Calculated properties

LaTaP2Cl2 [R-3m], at 4 GPa / PET-MAD-S 1.6 (machine-learned potential) (remark: doubtful: it relaxed to a cell whose proportions differ from the given one's by over 8%) / V/N 21.6 Å³ per atom
4H-SiC, (0001) in-plane biaxial strain of +1.2% / PET-OMAD-S (machine-learned potential) / V/N 10.6 Å³ per atom [measured: unstrained SiC (R3m): volume = 10.35 Å³/atom (diffraction)]
BaPbSn2O6 [Amm2], (100) in-plane biaxial strain of -3% / r2SCAN / V/N 13.4 Å³ per atom
GeSiC2 [P3m1], (11-20) in-plane biaxial strain of +1.2% / GFN1-xTB (tight binding) / V/N 12.0 Å³ per atom
ScVSi2 [Pmma], at 7.5 GPa / PBE / V/N 14.4 Å³ per atom
Cs2LiInCl6 [P4/mmm] / revPBE+D3(BJ) / V/N 29.4 Å³ per atom [measured: Cs2LiInCl6 (R-3m): volume = 28.02 Å³/atom (diffraction)]
In3GaSb2P2 [Cmm2], at 3 GPa / optB86b-vdW / V/N 27.5 Å³ per atom
La2Si2O7 [Fd-3m], -2.4% strain applied along the [001] axis / PBEsol / V/N 11.2 Å³ per atom [measured: unstrained La2Si2O7 (P-1): volume = 13.17 Å³/atom (diffraction)]
ZnSnN2 [P-6m2] / PBE+D3(BJ) / V/N 14.8 Å³ per atom
SnGeSi6 [P-42m] / r2SCAN / V/N 22.1 Å³ per atom
Cd3In2SiO8 [Cm], (100) in-plane biaxial strain of +1% / PBE / V/N 13.9 Å³ per atom
Ga4N3As [Amm2], at 1.5 GPa / PET-OMat-S (machine-learned potential) / V/N 14.2 Å³ per atom